Computed values

## 3C-silicon carbide in F-43m, No. 216, carbon divacancy (v_C–v_C)
HSE results
(+/0) CTL above the VBM: 1.81 eV
(+/0) CTL below the CBM: 0.42 eV

## tetragonal GdCu2Si2 (101) surface in I4/mmm, No. 139, Gd-terminated, with Cu beneath
r²SCAN results
work function Φ: 2.62 eV

## molybdenum trioxide-II in P21/m, No. 11, missing oxygen atom (v_O), crystallographic site 2e, x/a = 0.6, y/b = 0.25, z/c = 0.18
HSE results
remark: further charges may be stable
ZPL (h⁺ capture at q = +1): 2.25 eV
relaxation energy E_rel (hole capture, initial charge +1): 0.65 eV
average phonon energy for hole capture in charge state +1: 95 meV
lower limit of the Huang-Rhys parameter for hole capture at q = +1: 6.9
classical barrier for nonradiative hole capture in charge state +1: 0.98 eV
PL peak position for radiative hole capture by the +1 charge state: 1.60 eV

## LaP2 in Cc
r²SCAN results
volume: 23.3 A^3/atom
measured: volume 22.77 Å³/atom (diffraction)

## monoclinic barium dititanate (100) surface in C2, No. 5, O-terminated, with TiO beneath, from the bulk band edges
r²SCAN results
CBM depth below vacuum: 3.58 eV

## monoclinic AgMg2InSe4 in Cm, No. 8, magnesium-on-indium antisite (Mg_In)
HSE results
remark: further charges may be stable
(0/-) CTL above the VBM: 0.39 eV
(0/-) CTL below the CBM: 0.77 eV

## alpha-platinum dioxide in P63mc, No. 186, interstitial hydrogen (H_i), equilibrated with the crystal's decomposition phases
r2SCAN+rVV10 with HSE06 band edges results
E_f(q = +1, EF = E_VBM): -0.50 eV
E_f(q = 0, EF = E_VBM): 1.58 eV
E_f(q = -1, EF = E_VBM): 4.24 eV

## triclinic K3Os(SO2)(CN)4·H2O (010) surface in P-1, No. 2, H-terminated, with OH (out of ONH), N (out of ONH) and KC beneath
r2SCAN+rVV10 results
specific surface energy: 0.22 J/m2

## tetragonal rubidium niobate in P4mm, No. 99, missing niobium atom (v_Nb)
r2SCAN with HSE06 band edges results
number of unpaired electrons in the +1 charge state: 0.00
number of unpaired electrons in the 0 charge state: 1
number of unpaired electrons in the -1 charge state: 0.00
number of unpaired electrons in the -2 charge state: 1
number of unpaired electrons in the -3 charge state: 0.00
number of unpaired electrons in the -4 charge state: 1

## MgSe0.244S0.756 in F-43m, random alloy
HSE results
X-point conduction-band edge relative to the top of the valence band: 4.55 eV

## monoclinic Y4GeTe4 in C2/m, No. 12, interstitial hydrogen (H_i), in the growth limit that most favours this defect
r2SCAN+rVV10 with HSE06 band edges results
E_f(q = +1, EF = E_VBM): 0.82 eV
E_f(q = 0, EF = E_VBM): 0.99 eV
E_f(q = -1, EF = E_VBM): 1.27 eV

## monoclinic MgHg2Te3 in Cc, No. 9, missing tellurium atom (v_Te), Wyckoff position 4a at (0.37, 0.08, 0.13), chemical potentials most favourable to the defect
r2SCAN+rVV10 with HSE06 band edges results
remark: further charges may be stable
E_f(q = +2, EF = E_VBM): 0.45 eV
E_f(q = 0, EF = E_VBM): 1.38 eV

## molybdenite (molybdenum disulfide) in P63/mmc, No. 194, nickel at the molybdenum position (Ni_Mo)
HSE results
remark: The perfect crystal gains by a distortion that a defect or a carrier set off in another calculation, so it is probably unstable at 0 K, and these numbers are for the undistorted form
(0/-) CTL above the VBM: 0.53 eV
(0/-) CTL below the CBM: 0.82 eV

## trigonal Cs2Pt(NO3)5 in P3221, No. 154
r²SCAN results
calculated band-gap energy: 1.23 eV

## rhombohedral NiPt (10-11) surface in R-3m, No. 166, Ni-terminated, with Pt beneath and, on the other side, Pt-terminated, with Ni beneath
r²SCAN results
average surface formation energy: 2.19 J/m2
mean surface stress (fxx + fyy)/2 (tension positive): 1.7 N/m

## rhombohedral Ba3SrIrO6 (11-20) surface in R-3c, No. 167, terminated by 2 Ba, with 2 O beneath, from the bulk band edges
r²SCAN results
IP: 2.04 eV

## MgCd2Se3 in Imm2, (100) surface, ending in MgCd2Se3 over MgCd2Se3, from the bulk band edges
HSE results
IP: 6.49 eV

## tetragonal hafnium silicate in I41/amd, No. 141, missing silicon atom complexed with titanium at the hafnium position (v_Si–Ti_Hf)
HSE results
remark: Ti_Hf–v_Si(-4) may not be converged; Ti_Hf–v_Si can rearrange into a lower defect; v_Si(-4) may not be converged; v_Si can rearrange into a lower defect
binding energy of the complex (energy cost of separating the pair) for Ti_Hf^{0} + v_Si^{4-} -> (Ti_Hf-v_Si)^{4-}: 1.19 eV

## diamond-cubic germanium in Fd-3m, No. 227, substitutional silicon dopant complexed with a substitutional bismuth dopant (Si_Ge–Bi_Ge)
HSE results
remark: shallow levels aren't counted
only thermodynamically stable charge state: 1 e

## monoclinic NiPd3Si4 (012) surface in P21/m, No. 11, terminated by 4 Si, with NiPd3 beneath
r²SCAN results
direction-averaged surface stress (tensile positive): -0.3 N/m

## mawsonite (Cu6Fe2SnS8), (110) surface plane, terminated by a half layer of Cu, with 2 S beneath
r²SCAN results
direction-averaged surface stress (tensile positive): -0.5 N/m

## C15 ScIr2 (100) surface, terminated by a half layer of Sc, with 2 Ir beneath
r²SCAN results
work function Φ: 4.28 eV

## wurtzite ZnO in P63mc, Na on Zn's site next to a vacancy of Zn
HSE results
(2-/3-) CTL above the VBM: 1.83 eV
(2-/3-) CTL below the CBM: 0.71 eV

## BaAu2SnS4 in C2221, K on Ba's site
HSE results
(0/-) CTL above the VBM: 0.05 eV
(0/-) CTL below the CBM: 1.43 eV